Simulation summary

BaVMnP2 (F222) by PBEsol (remark: not the ground state) -> cell volume per atom 18.5 Å3/atom
Hf2SiNi4Ge4 (Immm) by MACE-MPA-0 (machine-learned potential) -> E_f -0.38 eV per atom
AlBNP (P3m1) by r2SCAN+rVV10 -> E_f -0.39 eV per atom
Ti2CoCu (I4/mmm) by PET-OMat-S (machine-learned potential) -> E_f -0.11 eV per atom
ZrMoWO8 (Cm), under uniaxial strain of +0.75% in the [010] direction by PBEsol (remark: doubtful) -> harmonic mean of the directional hole effective masses 1.951 m₀
In3Ag2Co2Sb3 (P3m1), external pressure of 2 GPa by PBEsol -> density of electronic states g(E) within roughly 0.2 eV on either side of the Fermi level 0.522 states/eV per atom
Ge4SPoTe2 (Fmm2), biaxial ε∥ = +1.6%, (001) plane by PET-MAD-S 1.6 (machine-learned potential) -> strain energy 3.277 meV per atom, mean in-plane normal stress in the tension-positive convention 1.176 GPa
NaAlZr2O6 (Pmm2) by r2SCAN (remark: doubtful) -> harmonic mean of the directional hole effective masses 2.309 m₀
Cr5W2 (I4/mmm) by PET-OMat-S (machine-learned potential) -> stiffness matrix element C44 91.07 GPa, ν_VRH 0.285, speed of sound (longitudinal, polycrystalline) 5.579 km/s, vt (polycrystal) 3.059 km/s, θD from elastic constants 431.3 K
YHBrI (P-3m1) by optB88-vdW -> cell volume per atom 24.0 Å3/atom
ZnFeIr2 (Fm-3m) by PBEsol -> θD from elastic constants 358.9 K
Hf2Pd2GaBi (P-4m2) by QSGW -> calculated energy gap 0.43 eV
In3LaAs2 (P-3m1) by r2SCAN -> density 7.013 g/cc, mean nearest-neighbour (NN) spacing 3.006 Å, unit cell dimension a 5.127 Å, unit cell dimension c 6.586 Å, avg. 1NN shell distance (In site) 3.172 Å
Co3Al4 (I4/mmm) by PBEsol -> cell volume per atom 12.3 Å3/atom
Zn4O3S (I-42m), under uniaxial strain of -0.8% in the [110] direction by PBEsol -> cell volume per atom 13.4 Å3/atom
Y4Ge3 (I-43d), external pressure of 1.5 GPa by PBEsol -> calculated energy gap 0.00 eV
Cs2CoSeSF (Cm) by BEEF-vdW (remark: doubtful: it includes the strain energy of another functional's geometry) -> E_f -1.21 eV per atom
BiTe (bismuth monotelluride) (F-43m) by PET-MAD-S 1.6 (machine-learned potential) -> E_f 0.31 eV per atom [observed: BiTe (P-3m1): formation enthalpy = -34 kJ/mol (298 K, EMF of concentration cells)]
CsNbS3 (Amm2) by r2SCAN (remark: doubtful: it relaxed to a cell whose proportions differ from the given one's by over 8%) -> calculated energy gap 1.55 eV
Li3MgRu4Zn4 (Cm) by PBEsol -> θD from elastic constants 321.7 K
Pt7Al (Fm-3m), under uniaxial strain of +1% in the [111] direction by PBEsol -> strain energy 1.093 meV per atom, uniaxial stress σ (positive in tension) 2.402 GPa
Al8PAs4Sb3 (R3m) by PBEsol -> E_f -0.28 eV per atom
SrBiFeTiO6 (R3) by PET-OMat-S (machine-learned potential) (remark: not the ground state) -> shear modulus (VRH average) 55.68 GPa, VRH-averaged elastic modulus E 142.0 GPa, stiffness matrix element C11 228.7 GPa, stiffness matrix element C12 98.42 GPa, stiffness matrix element C13 44.01 GPa, stiffness matrix element C33 153.4 GPa
Sc2MnTeO8 (Cmmm), spin polarisation off by PBEsol (remark: doubtful: two programs disagree under PBEsol) -> R(589 nm) 35.95 %, n at 589 nm 2.895, extinction coefficient at 589 nm 1.706, n at 193 nm 1.919
Sc4MoIr3 (I4/mmm) by PBEsol -> cell volume per atom 16.4 Å3/atom
C4H8N2O2S (P-1) by evGW@r2SCAN -> calculated energy gap 5.82 eV
CuAu5 (C2/m) by PBEsol -> calculated energy gap 0.00 eV
BaSb3 (P21/c) by LDA (remark: doubtful: the gap is so narrow that the bands may be inverted) -> harmonic mean of the directional hole effective masses 0.410 m₀
CdIn2SiO6 (R3), +4.5% [0001] uniaxial strain, lateral dimensions fixed by PBEsol -> CBM effective mass 0.17 m₀
Nb5W4Cr (P4/mmm) by r2SCAN -> E_f 0.02 eV per atom
SrPdAl2 (P2_1/m) by PET-OMat-S (machine-learned potential) -> cell volume per atom 22.5 Å3/atom
Ga3B3As4Sb2 (P3m1), biaxial ε∥ = -1.2%, (0001) plane by GAM -> cell volume per atom 20.3 Å3/atom